When an arsenic dopant on a germanium site (site 1 of 4) in tetragonal ordered W0.6Mo0.4Ge0.8Si1.2 (I4mm, tetragonal) (25% As) is calculated with GGA-PBE, the a is 3.272 Å, the lattice constant c is 40.51 Å, the mean distance between the dopant and its 10 nearest neighbours is 2.762 Å and the volume change per atom is 0.662 %.

When orthorhombic PtCoSi2 (Pmc2_1, orthorhombic) is calculated with r²SCAN, the a is 3.384 Å, the b-axis lattice constant is 5.915 Å, the lattice constant c is 5.273 Å, the mass density is 9.759 g/cc, the mean nearest-neighbour distance is 2.288 Å and the shortest nearest-neighbor distance is 2.255 Å.

We ran r²SCAN on HfTiVN3 (P3m1) and found that its a is 3.067 Å and its lattice constant c is 7.335 Å.

When Ta3WC2 (P3m1) is calculated with GGA-PBEsol, the a is 3.086 Å and the lattice constant c is 9.667 Å.

We ran GGA-PBEsol on trigonal Ga2NAs (P3m1, trigonal) and found that its a is 3.580 Å and its lattice constant c is 17.96 Å.

We ran GGA-PBEsol on rhombohedral CdPbTe2 (R-3m, rhombohedral) and found that its a is 4.393 Å, its lattice constant c is 21.43 Å, its mass density is 7.995 g/cc, its mean nearest-neighbour distance is 3.058 Å and its shortest nearest-neighbor distance is 3.011 Å.

We ran r2SCAN+D3(BJ) on monoclinic Sn3ZrS8 (C2/m, monoclinic) and found that its a is 24.44 Å, its b-axis lattice constant is 3.657 Å, its lattice constant c is 6.369 Å and its lattice parameter β (conventional cell) is 104.3 degrees.

We ran r²SCAN on a potassium dopant on a strontium site in tetragonal NbTiSr2O6 (I4/m, tetragonal) (1 in 6) and found that its a is 5.610 Å, its lattice constant c is 7.950 Å, its mean distance between the dopant and its 12 nearest neighbours is 2.842 Å and its volume change per atom is -0.373 %.

We ran DFT-LDA on rhombohedral SnPbSe2 (R-3m, rhombohedral) and found that its a is 4.223 Å and its lattice constant c is 20.71 Å.

When rhombohedral AlIn6P5As2 (R3m, rhombohedral) is calculated with GGA-PBE, the a is 4.214 Å and the lattice constant c is 72.23 Å.

We ran GGA-PBE on a chlorine dopant on an oxygen site in O3-type sodium cobalt oxide (12.5% Cl) (remark: doubtful: the run may have ended in a false, metastable or unconverged electronic or spin state) and found that its a is 3.097 Å, its lattice constant c is 16.77 Å, its mean distance between the dopant and its 3 nearest neighbours is 2.418 Å and its volume change per atom is 19.02 %.

We ran r²SCAN on a germanium dopant on an antimony site in hexagonal La5Sb3 (P6_3/mcm, hexagonal) (1 in 12) and found that its a is 9.545 Å, its lattice constant c is 6.674 Å, its mean distance between the dopant and its 11 nearest neighbours is 3.478 Å and its volume change per atom is -0.625 %.

When monoclinic Re2Nb3Sc (Cm, monoclinic) is calculated with GGA-PBE, the a is 9.307 Å, the b-axis lattice constant is 5.300 Å and the lattice constant c is 5.475 Å.

When a silver dopant on a magnesium site in cubic Laves phase LaMg2 (1 in 16) is calculated with r²SCAN, the a is 8.732 Å, the mean distance between the dopant and its 6 nearest neighbours is 3.007 Å and the volume change per atom is -1.717 %.

We ran rev-vdW-DF2 on an iodine dopant on a selenium site (next to 6 Sb) in rhombohedral GeSb2Se4 (R3m, rhombohedral) (6.25% I) and found that its a is 4.047 Å, its lattice constant c is 39.40 Å, its mean distance between the dopant and its 6 nearest neighbours is 3.205 Å and its volume change per atom is 2.391 %.

Experimentally, unstrained PdBi2 (tetragonal beta phase, I4/mmm) has a = 3.369, c = 12.98 Å (single crystal, X-ray diffraction). When tetragonal PdBi2 (I4/mmm, tetragonal) (under -1.2% of biaxial strain in the (001) plane) is calculated with PBE+D3(BJ), the a is 3.334 Å and the lattice constant c is 12.89 Å.

We ran GGA-PBEsol on monoclinic ordered Mg0.25Cd0.5Zn0.25O (Pm, monoclinic) and found that its a is 5.279 Å, its b-axis lattice constant is 3.408 Å and its lattice constant c is 6.129 Å.

When a freestanding sheet of Pb4SO3 is calculated with GGA-PBE (remark: doubtful), the a is 6.117 Å.

We ran GGA-PBE on a silicon dopant on a gallium site in rhombohedral Al2GaLuO6 (R3, rhombohedral) (1 in 4) and found that its a is 5.073 Å, its lattice constant c is 13.84 Å, its mean distance between the dopant and its 6 nearest neighbours is 1.890 Å and its volume change per atom is 0.711 %.

When a bismuth dopant on a silicon site (site 5 of 5) in monoclinic Ni2Co3Si10 (C2/m, monoclinic) (1 in 30) is calculated with GGA-PBEsol, the a is 6.583 Å, the b-axis lattice constant is 3.798 Å, the lattice constant c is 15.74 Å, the mean distance between the dopant and its 4 nearest neighbours is 2.482 Å and the volume change per atom is 2.931 %.

We ran PBE+D3(BJ) on HfTiS2Se2 (Pm) and found that its a is 5.819 Å, its b-axis lattice constant is 3.549 Å, its lattice constant c is 6.144 Å, its mass density is 5.869 g/cc, its mean nearest-neighbour distance is 2.494 Å and its lattice parameter β (conventional cell) is 90.07 degrees.

When a gallium dopant on a silicon site (site 4 of 7) in trigonal ordered Sn0.25Si1.75GeC (P3m1, trigonal) (4.76% Ga) is calculated with GGA-PBEsol, the a is 3.524 Å, the lattice constant c is 23.88 Å, the mean distance between the dopant and its 3 nearest neighbours is 2.260 Å and the volume change per atom is 0.416 %.

We ran PBE+D3(BJ) on a phosphorus dopant on a sulfur site (site 1 of 5) in trigonal Sn3S5Se (P3m1, trigonal) (1 in 20) and found that its a is 3.683 Å, its lattice constant c is 17.74 Å, its mean distance between the dopant and its 3 nearest neighbours is 2.586 Å and its volume change per atom is -0.033 %.

We ran GGA-PBEsol on a mercury dopant on a gallium site (site 1 of 4) in orthorhombic ordered Al0.5In0.5GaNAs (Pmm2, orthorhombic) (12.5% Hg) and found that its a is 3.638 Å, its b-axis lattice constant is 3.638 Å, its lattice constant c is 21.24 Å, its mean distance between the dopant and its 2 nearest neighbours is 2.366 Å and its volume change per atom is 1.679 %.